SrTa2O6 in C2/m, +2.4% shear strain between [100] and [010]; DFT (r2SCAN); computed electronic band gap: 4.69 eV; vs measured: unstrained SrTa2O6 (Pnma): band gap 4.4 eV (powder, diffuse-reflection absorption spectroscopy)
InZr4N2S in No. 187, on the lattice of Zr4InC2S; DFT (r2SCAN); computed electronic band gap: 0.00 eV
Zn4SSe2Te in P-4m2; DFT (PBEsol); incompressibility: 63 GPa
Y2Ag3AuIn2 in P-4m2; PET-MAD-S 1.6 (machine-learned potential); formation enthalpy: -0.51 eV/atom
InAsO4 in I-4, on the lattice of InPO4; hybrid DFT (HSE06); computed lowest direct bandgap: 5.163 eV
CuSrO6I in No. 149, -0.75% uniaxial strain along [1-100]; SevenNet-0+D3(BJ) (machine-learned potential); strain energy per atom: 0.197 meV/atom; axial stress under uniaxial loading (tensile positive): -0.626 GPa
Cd2CaC3N6 in No. 12; DFT-LDA; effective mass of electrons: 0.84 m₀
Be2Na2PAs in No. 187; DFT-LDA; hole effective mass (harmonic mean over directions): 0.351 m₀
Mn2CoMoO6 in R3; DFT (PBEsol); near-Fermi-level density of states (DOS, window half-width ≈ 0.2 eV): 0.306 states/eV per atom; spin polarization near the Fermi level: -75.27 %; VRH shear modulus G: 60.02 GPa; E_VRH: 166.2 GPa; c11: 285.6 GPa; c12: 185.3 GPa
SnNa2GeCl6 in No. 146; PET-MAD-S 1.6 (machine-learned potential) (remark: without LO-TO splitting); ω_max(Γ): 300 cm-1
Ni3Ca2As in No. 166, on the lattice of Ca2Rh3As; PBEsol+DMFT; maximum dynamically screened moment of a d shell in the paramagnetic state: 0.081 μ_B; maximum equal-time d-shell moment: 0.944 μ_B; m*/m_band: 1.291
SnScMg2 in No. 123; PET-OMat-S (machine-learned potential); formation enthalpy: -0.37 eV/atom